First-principles data

[HSE12s] Zr2BTe (space group R-3m, No. 166): computed energy band gap = 0.00 eV
[optB88-vdW] scandium monotelluride (space group P-6m2, No. 187): N(E) within ~0.2 eV of EF = 1.477 states/eV per atom, mean magnitude of the group velocity on the Fermi surface = 2.297 10⁵ m/s
[OFR2] VSnS2Se2 (space group P-3m1, No. 164), +2% biaxial (0001) strain at constant perpendicular cell length: magnetic moment per atom = 0.17 μB per atom
[PET-OMat-S (machine-learned potential)] Cu2NiSiS3Te (space group Cm, No. 8) (remark: without LO-TO splitting): highest Γ-point phonon frequency = 447 cm^-1
[MACE-MPA-0 (machine-learned potential)] NbPt3 (space group P63/mmc): average volume per atom = 15.9 Å^3/atom [lab value: NbPt3 (P21/m): volume 15.35 Å³/atom (diffraction)]
[HSE] CsRbH2Br4 (space group I422, No. 97) (remark: doubtful): hole effective mass mh* harmonically averaged over directions = 1.323 m_0
[PBEsol+D3] LiLa2CuO2S2 (space group P-4m2, No. 115), under biaxial strain of +1.6% in the (100) plane: strain energy per atom = 4.250 meV atom⁻¹, average in-plane stress (tensile positive) = 2.581 GPa
[GGA-PBEsol] Cd2BiSbO6 (space group R-3, No. 148), constrained to the Zn2BiSbO6 lattice: lowest zone-centre optic mode frequency (negative when imaginary) = 83.58 cm^-1, average high-frequency dielectric constant = 5.309, n_avg (long-wavelength limit, mean over directions) = 2.304, birefringence Δn (ne − no) = 0.116
[GAM] In2Al2PSb3 (space group P-4m2): formation energy = 0.19 eV per atom
[r2SCAN-L] Lu2SiSe (space group R-3m, No. 166): N(E) within ~0.2 eV of EF = 0.162 states/eV per atom, mean magnitude of the group velocity on the Fermi surface = 5.288 10⁵ m/s
[r²SCAN] NaCuHgSnSSe3 (space group P1): formation energy = -0.54 eV per atom
[SCAN] LaPdIn2 (space group Cmcm) (remark: doubtful: it includes the strain energy of another functional's geometry): formation energy = -0.82 eV per atom
[HSE] lithium hexafluorosilicate (space group P-31m, No. 162) (remark: doubtful): hole effective mass mh* harmonically averaged over directions = 4.026 m_0
[WC] Ta3Nb3Cd3Ag (space group Amm2): formation energy = 0.11 eV per atom
[optB88-vdW] nitrogen (space group C222_1, No. 20): lowest zone-centre optic mode frequency (negative when imaginary) = 46.38 cm^-1
[GGA-PBEsol] LuSc3S3O4 (space group Amm2, No. 38): hole effective mass mh* harmonically averaged over directions = 0.665 m_0, highest Γ-point phonon frequency of the simulation cell = 598.1 cm^-1